Calculated properties

We ran r2SCAN on Ti4CrS4 [I4/m] and found that its mean atomic volume is 16 A^3/atom.

We ran MACE-MPA-0 (machine-learned potential) on Rh2NpGe2 [I4/mmm, #139] and found that its mean atomic volume is 18 A^3/atom.

We ran r2SCAN on Al3Ir4Fe [P4/mmm, #123] and found that its mean atomic volume is 13 A^3/atom.

When SmCsSe2 [R-3m] is calculated with SCAN+rVV10, the mean atomic volume is 34 A^3/atom.

We ran PBEsol on Al4AuNiSr2 [Amm2, #38] (-2% biaxial strain parallel to (001)) and found that its mean atomic volume is 21 A^3/atom.

Experiment gives CO2 (Pa-3) a volume of 14.82 Å³/atom (150 K, diffraction). When CO2 [P42/mnm, #136] is calculated with vdW-DF3-opt1, the mean atomic volume is 13 A^3/atom.

We ran r2SCAN on SnAlZr6C2 [Fm-3m, #225] and found that its mean atomic volume is 19 A^3/atom.

We ran PBEsol on RaSb2O6 [P-31m, #162] and found that its mean atomic volume is 16 A^3/atom.

We ran r2SCAN on ordered Hg0.75Zn0.25S0.5Se0.5 [Cmm2, #35] (uniaxial strain ε = -1% along [100]) and found that its mean atomic volume is 26 A^3/atom.

When Al6N2P3Sb [Pm, #6] is calculated with r2SCAN, the mean atomic volume is 17 A^3/atom.

We ran MEAM (force field) on FeNb8 [Fmmm, #69] and found that its mean atomic volume is 17 A^3/atom.

When SnGeSi4C4 [Cm] (at 12 GPa) is calculated with PBEsol, the mean atomic volume is 12 A^3/atom.

Experimentally, unstrained C28H14Cl2N4 (P-1) has a volume of 11.19 Å³/atom (274 K, diffraction). When C28H14Cl2N4 [P-1] (+2.25% biaxial strain in the (001) plane) is calculated with vdW-DF2, the mean atomic volume is 11 A^3/atom.

When Al3Ru2 [I4/mmm, #139] is calculated with SevenNet-l3i5 (machine-learned potential), the mean atomic volume is 14 A^3/atom.

We ran MACE-MPA-0 (machine-learned potential) on Hf2CrMn [Fm-3m] (-1% uniaxial strain along [111]) and found that its mean atomic volume is 16 A^3/atom.

When Ni3GeS2 [P63/mmc, #194] is calculated with rev-vdW-DF2, the mean atomic volume is 15 A^3/atom.